Simulation summary

trigonal ordered MoS₀.₅Se₁.₅ (P3m1)
functional: LDA (VWN)
calculated E_g^dir: 1.208 eV

trigonal PtTiSe₄ (P-3m1)
functional: r2SCAN+rVV10
remark: doubtful: it includes the strain energy of another functional's geometry
ΔH_f: -0.85 eV/atom

MoZr2N3 (P-3m1)
functional: r2SCAN meta-GGA
N(E) within ~0.2 eV of E_F: 0.471 states/eV per atom

CdS (P63mc)
functional: GGA-PBE
crystal density: 4.634 g/cm^3
average nearest-neighbor distance ⟨d_NN⟩: 2.561 angstrom
length of lattice vector a: 4.186 angstrom
c-axis lattice parameter: 13.65 angstrom
⟨d_NN⟩ (Cd site, 4-fold coordination): 2.562 angstrom
expt.: CdS (wurtzite, P63mc): density 4.83 g/cm³

monoclinic ordered NiSi₀.₂₅Ge₀.₇₅ (Pm), +2% biaxial strain in the (001) plane
functional: GGA-PBE
average volume per atom: 13.6 Å³ per atom

rhombohedral calcium stannate (R3m), at 4 GPa
functional: DFT-LDA
relative volume change: -2.529 %

WVC2 (Pmm2), +1% biaxial strain in the (001) plane
functional: MACE-MPA-0 (machine-learned potential)
average volume per atom: 10.0 Å³ per atom

orthorhombic NiPtCo (Imm2), +1% biaxial strain in the (001) plane
functional: GGA-PBEsol
N(E) within ~0.2 eV of E_F: 1.023 states/eV per atom
average band velocity magnitude at E_F: 3.053 10⁵ m/s
degree of spin polarisation around E_F: -63.90 %
largest on-site spin moment: 1.881 μB

monoclinic GeSi₂ (Cm)
functional: GFN1-xTB (tight binding)
average volume per atom: 24.4 Å³ per atom

trirutile magnesium tantalate, at 4 GPa
functional: GGA-PBEsol
average volume per atom: 11.2 Å³ per atom
expt.: MgTa2O6 (P42/mnm) at ambient pressure: volume 11.38 Å³/atom (diffraction)

orthorhombic CuCoRu₂ (Pmm2)
functional: GGA-PBEsol
length of lattice vector a: 2.616 angstrom
b: 4.175 angstrom
c-axis lattice parameter: 4.486 angstrom
crystal density: 11.00 g/cm^3
average nearest-neighbor distance ⟨d_NN⟩: 2.553 angstrom

trigonal ordered Cd₀.₅Zn₀.₅O (P3m1), at 20 GPa
functional: HSE06 hybrid DFT
calculated energy gap: 0.36 eV

GeSb₂Se₄, two-dimensional structure
functional: revPBE
remark: doubtful: the gap is so narrow that the bands may be crossed or inverted
calculated E_g^dir: 0.352 eV

TiReS2Te2 (P-6m2)
functional: DFT-LDA
average volume per atom: 19.9 Å³ per atom

Hf2ZrSe6 (P-3m1), -2% biaxial strain in the (0001) plane
functional: DFT-LDA
calculated energy gap: 0.00 eV

ceria (CeO₂) (Fm-3m)
functional: DFT-LDA
average volume per atom: 12.9 Å³ per atom
expt.: volume 13.20 Å³/atom (diffraction)

tetragonal AgNiMn₂ (P4/mmm)
functional: PET-OMat-S (machine-learned potential)
ΔH_f: 0.11 eV/atom

cuprostibite (dicopper antimonide)
functional: DFT-LDA
average volume per atom: 15.3 Å³ per atom
expt.: volume 16.28 Å³/atom (diffraction)

VMoSSe3 (P3m1), on the lattice of WMoSSe3
functional: DFT-LDA
calculated energy gap: 0.00 eV

Ba2ZrTiO6 (Fm-3m)
functional: GGA-PBEsol
crystal density: 6.217 g/cm^3
average nearest-neighbor distance ⟨d_NN⟩: 2.176 angstrom
length of lattice vector a: 8.166 angstrom
⟨d_NN⟩ (Zr site, 6-fold coordination): 2.100 angstrom

tetragonal Cr₂InAgO₈ (I-4)
functional: MACE-MPA-0 (machine-learned potential)
average volume per atom: 12.3 Å³ per atom

rhombohedral SnZnS₃ (R-3), on the lattice of CdSnS3
functional: r2SCAN meta-GGA
calculated energy gap: 1.05 eV

tetragonal Ti₃MgSr₄O₁₀ (I-4m2)
functional: MACE-MPA-0 (machine-learned potential)
energy difference ΔE with respect to the Cm phase: 95.35 meV/atom

orthorhombic BiSbSeTe₂ (Imm2)
functional: PBE+D3(BJ)
calculated energy gap: 0.00 eV

orthorhombic Ge₂SiN₄ (Imma)
functional: GLLB-SC
calculated energy gap: 3.92 eV

Al7Te10 (R32), -1% biaxial strain in the (10-10) plane
functional: DFT-LDA
remark: doubtful: the k-points may have missed a band edge, or a crossing of bands
conduction-band effective mass: 0.71 m_e

cubic Pt₄ZrY (F-43m)
functional: GGA-PBEsol
average volume per atom: 17.7 Å³ per atom

orthorhombic NiPdCoFe (Pmm2)
functional: EAM (force field)
remark: without LO-TO splitting
top zone-centre optical mode: 291 cm-1

L12 MnNi₃ (Pm-3m)
functional: LAK
N(E) within ~0.2 eV of E_F: 0.364 states/eV per atom
average band velocity magnitude at E_F: 4.977 10⁵ m/s
degree of spin polarisation around E_F: -29.18 %
largest on-site spin moment: 3.583 μB
expt.: ordered moment 3.2 μB (for Mn, ordered alloy)

GeSi3 (R3m), +1.5% biaxial strain in the (0001) plane, other dimensions held
functional: Tersoff (force field)
strain energy E_s: 6.461 meV/atom
half-trace of the in-plane stress tensor (compression negative): 3.239 GPa

WMoSe4, sheet
functional: GGA-PBE
directionally averaged hole effective mass (harmonic mean): 0.542 m_e

body-centered cubic molybdenum
functional: SCAN
N(E) within ~0.2 eV of E_F: 0.558 states/eV per atom
average band velocity magnitude at E_F: 8.482 10⁵ m/s